First-principles data

crystal  symmetry  system  theory  remark  result  expt.
trigonal ZnSiN2  P3m1  under biaxial strain of +1.2% in the (0001) plane  PBE+D3  -  V/N 11 Å³/atom  -
SrPbZr2O6  Pmm2  -  DFT (LDA)  doubtful  electron effective mass m* 1.31 m₀  -
rock-salt MgO  -  -  GW (G0W0@PBEsol)  -  calculated electronic band gap 7.2 eV  band gap 7.8 eV
monoclinic Mg4HfZrO8  C2/m  -  rVV10  doubtful  directional harmonic mean hole mass ⟨1/m_h*⟩⁻¹ 1.831 m₀  -
ScBi2FeO6  R3  -  DFT-PBEsol  not the ground state  a 5.641 angstrom; lattice parameter c 14.07 angstrom; volumetric mass density 7.899 g/cm^3; mean distance to the closest neighbouring atom 2.055 angstrom; shortest Fe nearest-neighbour distance 1.952 angstrom; longest Fe–X distance (X = first-shell neighbor) 2.144 angstrom  -
rhombohedral ScInO3  R3c  -  DFT-PBE  -  V/N 13 Å³/atom  -
orthorhombic Fe9Pt2Ge  Cmmm  -0.5% strain applied along the [100] axis  DFT-PBE  -  total magnetic moment per atom 1.9 μB/atom  -
rhombohedral Pt3NiTe4  R3m  -  DFT (LDA)  -  V/N 21 Å³/atom  -
MoIrO6  P4/mmm  at 10 GPa  DFT-PBE  -  density of states at the Fermi level 0.330 states/eV per atom  -
Re4SeTe7  P3m1  -  rev-vdW-DF2  -  near-Fermi-level density of states (DOS, window half-width ≈ 0.4 eV) 0.829 states/eV per atom  -
rhombohedral Sc2InGa2N5  R-3m  in the Sc2InAl2N5 lattice  DFT-PBEsol  -  electron effective mass m* 0.46 m₀  -
monoclinic Mn2ZnS3  C2/m  C2/m ordered phase  DFT-PBEsol  not the ground state  near-Fermi-level density of states (DOS, window half-width ≈ 0.4 eV) 0.532 states/eV per atom; DOS spin polarization near E_F -25.98 %; largest on-site spin moment 3.897 μ_B; total energy with respect to the Immm-ordered phase 3.113 meV per atom  -
monoclinic TaAs2  C2/m  under biaxial strain of +1.6% in the (010) plane  DFT-PBEsol  -  lowest q = 0 optical phonon frequency ν_opt (minus sign if imaginary) 122.2 cm⁻¹  -
SrAl2TiO6  R32  at 3 GPa  MACE-MPA-0 (machine-learned potential)  -  V/N 10 Å³/atom  -
orthorhombic WTiO4  Cmmm  under biaxial strain of +0.75% in the (001) plane  PET-OMAD-S (machine-learned potential)  -  elastic strain energy 1.441 meV per atom; mean in-plane normal stress in the tension-positive convention 2.940 GPa  -
orthorhombic ordered Hf0.25Ti0.75Si  Pmmm  -  DFT-PBE  doubtful: it includes the strain energy of another functional's geometry  E_f -0.5 eV atom⁻¹  -
hcp Fe  P63/mmc  -  DFT (LDA)  -  near-Fermi-level density of states (DOS, window half-width ≈ 0.2 eV) 1.137 states/eV per atom; avg. Fermi velocity v_F 3.948 10⁵ m/s  -
trigonal ordered Na0.5Li0.5S  P3m1  under biaxial strain of +1.5% in the (0001) plane  DFT-PBEsol  -  ε_zz (z normal to the (0001) plane) -0.484 %  -
trigonal In2GaAsSb2  P3m1  -  PBE+D3(BJ)  -  V/N 31 Å³/atom  -
ordered In0.5Ga0.5Se  -  2D sheet, uniaxially strained in-plane by +1.6%, normal to a shortest lattice vector  DFT (LDA)  doubtful  ionization energy 6.0 eV  -
orthorhombic TaVO5  Pnma  -  DFT (r2SCAN)  doubtful  directional harmonic mean hole mass ⟨1/m_h*⟩⁻¹ 1.998 m₀  -
rock-salt NaBr  -  +2% strain applied along the [001] axis  PBEsol+D3(BJ)  -  lowest q = 0 optical phonon frequency ν_opt (minus sign if imaginary) 133.3 cm⁻¹; orientationally averaged electronic relative permittivity ε_r,∞ 2.992; static refractive index n(0) averaged over directions 1.730; birefringence (n_e − n_o) 0.003  unstrained NaBr (Fm-3m): electronic permittivity 2.6, refractive index 1.616 (at 2000 nm)
orthorhombic Fe2CoPt3Ni2  Cmmm  -  EAM (force field)  -  modulus of rigidity (Hill average) 49.59 GPa; polycrystalline Young's modulus (Hill) 137.2 GPa; Poisson's ratio from the Hill-averaged bulk and shear moduli 0.383; longitudinal wave velocity of the polycrystalline aggregate 4.202 km/s; polycrystalline shear wave velocity 1.828 km/s; θ_D from the mean sound velocity 266.9 K  -
cubic KLaHfFeO6  F-43m  -  DFT-PBEsol  -  E_f -2.6 eV atom⁻¹  -
orthorhombic Fe2CoNi3B6  Amm2  -  revTPSS  -  near-Fermi-level density of states (DOS, window half-width ≈ 0.4 eV) 0.408 states/eV per atom; DOS spin polarization near E_F -5.49 %; largest on-site spin moment 1.238 μ_B  -
hexagonal LiAgCr2O4  P6_3/mmc  -  PBE+U  -  total magnetic moment per atom 0.8 μB/atom  -
tetragonal Zr2GeO6  I4/mmm  -  DFT-PBEsol  -  E_f -2.6 eV atom⁻¹  -
tetragonal ThRu2Sn2  I4/mmm  -  AM05  -  near-Fermi-level density of states (DOS, window half-width ≈ 0.2 eV) 0.496 states/eV per atom  -
21R-SiC  -  -  DFT (LDA)  -  calculated min. direct gap 2.974 eV  SiC (3C, F-43m): smallest direct gap 6.0 eV (298 K)
rhombohedral ordered Hf0.4Zr0.6N  R-3m  -  DFT-PBEsol  doubtful: it includes the strain energy of another functional's geometry  E_f -2.0 eV atom⁻¹  -
trigonal Y3GaN4  P3m1  under 8 GPa pressure  DFT-PBE  -  relative volume variation -7.826 %  -
Co2PAs  Pmc21  -3.6% biaxial strain in the (001) plane, other dimensions held  DFT-PBE  -  near-Fermi-level density of states (DOS, window half-width ≈ 0.2 eV) 0.447 states/eV per atom  -